{"formula": "CuMoCl₄", "sg": "No. 2", "xc": "r2SCAN+rVV10", "max. atomic moment [μB]": 1.54, "μ_0M [T]": 0.00, "energy by which FM order is favored over the best competing order [meV per magnetic atom]": -202}
{"formula": "KZr₂N₃", "sg": "No. 139", "xc": "DFT-PBE", "magnetic moment per atom [μ_B/atom]": 0.00}
{"formula": "α-BaB₂O₄", "expt.": "BaB2O4 (β, R3c): density 3.85 g/cm³ (298 K)", "xc": "DFT (r2SCAN)", "D_calc [g/cm³]": 3.72, "cohesive energy [eV atom⁻¹]": 6.58}
{"formula": "Ba2NiNbO6", "sg": "R-3m", "xc": "PBE+U", "formation energy from the elements [eV atom⁻¹]": -2.65}
{"formula": "Li3V4O8", "sg": "C2/m", "xc": "r2SCAN+U", "formation energy from the elements [eV atom⁻¹]": -2.45}
{"formula": "NiAs-type MnO", "sg": "No. 194", "expt.": "MnO (Fm-3m): ordered moment 4.61 μB (for Mn, at 2 K, by neutron diffraction, on a powder)", "xc": "r2SCAN+U", "max. atomic moment [μB]": 4.23, "μ_0M [T]": 0.00, "energy by which FM order is favored over the best competing order [meV per magnetic atom]": -130}
{"formula": "CoAlO₃", "sg": "No. 161", "case": "spin-restricted", "xc": "r2SCAN+U", "D_calc [g/cm³]": 5.23}
{"formula": "Cs₂MnWO₆", "sg": "No. 187", "xc": "r2SCAN+U", "D_calc [g/cm³]": 5.44, "E_hull (compound itself excluded from the hull) [meV atom⁻¹]": 169}
{"formula": "KCrO2Cl2", "sg": "P-1", "xc": "DFT (r2SCAN)", "max. atomic moment [μB]": 2.35, "μ_0M [T]": 0.08, "energy by which FM order is favored over the best competing order [meV per magnetic atom]": 0.0}
{"formula": "K₂NaFeF₆", "sg": "No. 225", "xc": "DFT-PBE", "volume [Å³/atom]": 15.2}
{"formula": "LaMnO₃", "sg": "No. 14", "case": "double counting: following, kelvin: 600", "expt.": "LaMnO3 (Pnma): band gap 1.1 eV (approximate, p-type)", "xc": "PBEsol+DMFT at 600 K, paramagnetic", "E_g (DMFT, paramagnetic) [eV]": 0.5, "max. long-lived local moment m_z (DMFT, PM phase) [μB]": 3.9, "max. local √⟨m_z²⟩ (DMFT) [μB]": 4.00}
{"formula": "Zn₂Al₃As₃Te₂", "sg": "No. 44", "xc": "r2SCANh", "calculated electronic band gap [eV]": 2.18}
{"formula": "Zr₃Co₃In₃H₂", "sg": "No. 189", "xc": "DFT (r2SCAN)", "volume [Å³/atom]": 14.8}
{"formula": "Be₃As₂", "sg": "No. 142", "xc": "DFT (r2SCAN)", "calculated electronic band gap [eV]": 1.06}
{"formula": "Au₄In", "sg": "No. 11", "xc": "DFT (r2SCAN)", "bulk modulus [GPa]": 134}
{"formula": "Gd₆Tl₂BN", "sg": "No. 225", "xc": "DFT (r2SCAN)", "D_calc [g/cm³]": 9.20, "E_hull (compound itself excluded from the hull) [meV atom⁻¹]": 60, "cohesive energy [eV atom⁻¹]": 4.57, "N(E_F) [per eV per atom]": 0.12}
{"formula": "BaTiSe3", "sg": "P63mc", "expt.": "BaTiSe3 (P31c): band gap 0.2 eV (lowest absorption edge in polarised infrared transmission)", "xc": "HSEsol", "calculated electronic band gap [eV]": 0.17}
{"formula": "TmAu", "sg": "No. 63", "expt.": "TmAu (Pm-3m): volume 21.73 Å³/atom (diffraction)", "xc": "DFT-PBEsol", "volume [Å³/atom]": 22.0}
{"formula": "La₂Cr₂O₅N", "sg": "No. 1", "xc": "r2SCAN+rVV10", "volume [Å³/atom]": 11.6}
{"formula": "CaAgPb", "sg": "No. 62", "xc": "DFT (r2SCAN)", "formation energy from the elements [eV atom⁻¹]": -0.45}
{"formula": "ZrTa₂Si", "sg": "No. 123", "case": "spin-restricted", "xc": "DFT-PBE", "formation energy from the elements [eV atom⁻¹]": -0.49}
{"formula": "YB₂C₂", "sg": "No. 127", "case": "compare: mixture", "xc": "BEEF-vdW", "E_f (BEEF-vdW) [eV atom⁻¹]": -0.448, "formation energy uncertainty from the BEEF-vdW ensemble [eV atom⁻¹]": 0.121, "uncertainty in the energy above the competing-phase mixture [meV atom⁻¹]": 39, "ensemble probability of stability against decomposition into its competing phases [%]": 67}
{"formula": "LiMoO₂", "sg": "No. 227", "xc": "r2SCAN+U+rVV10", "max. atomic moment [μB]": 1.80, "μ_0M [T]": 0.82}
{"formula": "SrICl", "sg": "P-62m", "xc": "r2SCAN+rVV10", "elastic shear modulus [GPa]": 17, "Young's modulus E [GPa]": 45}